Computed values

## (1 1 0)-oriented Pt2BeAl surface in Fm-3m, cubic
DFT (r2SCAN) results
work function: 5.06 eV

## ATO-type GaPO4 with Cd and a proton
PBE-D3 results
binding of NH3: 123 kJ/mol
binding of H2O: 68.8 kJ/mol
density: 2.97 g/cm³
largest sphere that passes: 3.7 Å

## CuGaSe2 with 10^19 lithium dopant atoms per cubic centimetre, synthesized at 600 °C with the anion share set to 1 and the copper share to 1
HSE (33% exact exchange) defect energies with mass action results
log10 of the compensating charge per cm³: 15.83
supersaturation: -0.405 eV

## MgPtAu in Pnma
DFT (r2SCAN) results
energy of formation: -0.60 eV/atom

## Cs3LuAs2 in Immm
r2SCAN+rVV10 results
density: 4.03 g/cm³
energy above competing phases: 300 meV/atom
cohesive energy: 2.75 eV/atom

## Tl3InCl4 in Im-3m, cubic
hybrid DFT (HSE06) results
calculated least direct gap: 1.91 eV

## K2NiF4-type Ba2SnO4
r2SCAN+rVV10 results
energy of formation: -2.70 eV/atom

## Cu grown on Pd(100) at 345 K with a deposition rate of 0.001 ML/s
DFT-PBE results
terrace barrier: 0.674 eV

## KLaBe4N4 in P4/nbm, neutral N vacancy, N-rich
DFT (r2SCAN) results
defect formation energy: 4.69 eV

## LaLuSb2 in R-3m
r2SCAN+rVV10 results
net moment: 0.00 μB/atom

## Na3ErCl6 in P-3c1, trigonal
DFT (r2SCAN) results
volume: 25.5 Å³/atom
measured: Na3ErCl6 (P21/c): volume = 25.21 Å³/atom (diffraction)

## Zn2SiSb2I2 in P-4m2, tetragonal
r2SCAN+D4 results
volume: 31.5 Å³/atom

## Ti(HPO3)2 in P-3
DFT (r2SCAN) results
electronic permittivity by r2SCAN: 3.53

## CsAlSiO4 in P63, hexagonal
DFT (r2SCAN) results
volume: 16.2 Å³/atom
measured: CsAlSiO4 (Pna21): volume = 16.22 Å³/atom (diffraction)

## 10^19.8 cm⁻³ Ga-doped silicon grown at a temperature of 680 °C
HSE (25% exact exchange in Si, 33% in Ge) defect energies with mass action results
remark: in holes, at the solubility limit
log10 of the doping limit per cm³: 18.70

## Co20Ga3B6 in Fm-3m, cubic
DFT (r2SCAN) results
density: 8.54 g/cm³
energy above competing phases: 36 meV/atom
cohesive energy: 4.96 eV/atom
states at Fermi level: 0.97 per eV per atom